According to TPSSh, monoclinic GaAl4P2N3 in C2, monoclinic has a computed VBM–CBM gap of 2.12 eV.
According to GAM, HgZn8 in I4/mmm has an electronic DOS in a window of about ±0.2 eV centered on the Fermi energy of 0.344 states/eV per atom.
At the LDA level, CaCl2-type platinic oxide (-4.5% uniaxial strain along [001]) shows a computed VBM–CBM gap of 0.66 eV. In experiments on PtO2 (P-3m1), the band gap is 1.3 eV (film, optical).
At the HLE17 level, In4Al2As3P3 in P3m1 shows a hole effective mass mh* harmonically averaged over directions of 0.246 m₀.
At the vdW-DF-cx level, rhombohedral Mo2CrMn3 in R-3m, rhombohedral shows a computed VBM–CBM gap of 0.00 eV.
At the PET-OMAD-S (machine-learned potential) level, CsCl-type LiPd in Pm-3m, cubic shows a VRH Poisson's ratio of 0.316, a polycrystalline longitudinal sound velocity of 4.156 km/s, a speed of sound (shear waves, polycrystal) of 2.155 km/s and a Debye characteristic temperature from elastic data of 307.9 K.
At the rVV10 level, rhombohedral GeSc2STe3 in R3m, rhombohedral (+1% biaxial strain in the (0001) plane) (remark: without LO-TO splitting) shows an ω_max(Γ) of 260 cm-1.
At the HSEsol level, TiN (titanium(III) nitride) shows a computed VBM–CBM gap of 0.00 eV. Experiment gives it a band gap of 0 eV (rock-salt (B1), a metal, no gap).